DFT results

[DFT (r2SCAN)] CoNiB in Pnma, (101) surface: E_vac − EF = 5.02 eV
[G0W0 with the Wannier-Mott model (from r2SCAN)] InGaS₃ in Pnnm, no. 58 (remark: estimated for the indirect exciton, with the direct one at 3.06 eV, and with the binding by the Wannier-Mott model): calculated optical band gap (G0W0-BSE) = 2.94 eV; vs experiment: InGaS3 (P61): band gap = 2.73 eV (imaging spectroscopic ellipsometry)
[DFT (r2SCAN)] BeZnP₂ in Pca2₁, no. 29: G = 45 GPa, modulus of elasticity in tension = 109 GPa
[r2SCAN+U] FeP₂O₇ in P2₁, no. 4: G = 30 GPa, modulus of elasticity in tension = 78 GPa
[r2SCAN+rVV10] CuTi₂SbO₆ in R3, no. 146: formation energy from the elements = -2.31 eV atom⁻¹
[DFT (r2SCAN)] Rb₂K₂ZrPo₄ in C2/c, no. 15: V/N = 47.5 A^3/atom
[DFT (r2SCAN)] MnRu₂O₆ in P4₂/mnm, no. 136: mass density = 6.43 g/cc, E_hull (compound itself excluded from the hull) = 8 meV/atom, cohesion energy = 5.11 eV atom⁻¹
[r2SCAN+rVV10] SrAlSi₅O₂N₇ in P1, no. 1: formation energy from the elements = -1.80 eV atom⁻¹
[r2SCAN fit to orders] Li₂AuF₆ in P4₂/mnm, no. 136, transition: Néel: mean-field Néel temperature T_N from energy mapping = 114 K, Curie-Weiss temperature from energy mapping = -114 K, spin-wave bandwidth (total-energy mapping method) = 59 meV, magnon velocity from energy mapping = 42.9 km s⁻¹
[hybrid DFT (HSE06)] Rb₂PdCr₂Te₂Se₂ in Fmm2, no. 42: calculated minimum direct energy gap = 1.60 eV
[DFT (r2SCAN)] Li₂FeTe₂ in C2/m, no. 12: largest atom-resolved magnetic moment = 3.50 Bohr magnetons, saturation magnetisation μ_0M_s = 0.00 T, energy by which FM order is favored over the best competing order = -8.7 meV per magnetic atom
[r2SCANh] HgTa₄O₁₁ in Ima2, no. 46: magnetization M = 0.00 μ_B/atom
[DFT (r2SCAN)] Co₃Pd₉Te₈ in C2, no. 5: bulk modulus K = 79 GPa
[DFT (r2SCAN)] EuPtTiTe₅ in P2₁/m, no. 11: mass density = 7.31 g/cc, E_hull (compound itself excluded from the hull) = 120 meV/atom, cohesion energy = 3.83 eV atom⁻¹, Fermi-level density of states = 0.48 per eV per atom
[DFT (r2SCAN)] Li₃(B₂H₇)(BH₄)₂ in P1, no. 1: magnetization M = 0.00 μ_B/atom
[DFT (r2SCAN)] CaFe₂As₂ in I4/mmm, no. 139: G = 24 GPa, modulus of elasticity in tension = 63 GPa
[DFT (r2SCAN)] BaSrBi₂OSe₄ in P2₁/m, no. 11: formation energy from the elements = -1.50 eV atom⁻¹
[r2SCAN+rVV10] SnMoN₂ in Pbca, no. 61: calculated energy gap = 0.00 eV
[DFT (r2SCAN)] HfZrWAu in P4/nmm, no. 129: bulk modulus K = 159 GPa
[r2SCAN+rVV10] GeSi₂Te₅ in Cmcm, no. 63: V/N = 33.1 A^3/atom
[r2SCAN+rVV10] MnAu2 in Cmcm: magnetization M = 0.00 μ_B/atom; vs experiment: MnAu2 (tetragonal, I4/mmm): saturation moment per atom = 1.16 μB (in a saturating field, field-induced ferromagnetic state, extrapolated to infinite field and 0 K, magnetization)
[DFT (r2SCAN)] MgMnNi4 in F-43m, (110) surface: E_surf = 1.99 J/m^2
[r2SCAN+U] Fe₂ScO₂F₅ in P2₁/c, no. 14: largest atom-resolved magnetic moment = 3.93 Bohr magnetons, saturation magnetisation μ_0M_s = 0.00 T, energy by which FM order is favored over the best competing order = -178 meV per magnetic atom
[r2SCAN+rVV10] Sn2NbTe6 in Pc: magnetization M = 0.00 μ_B/atom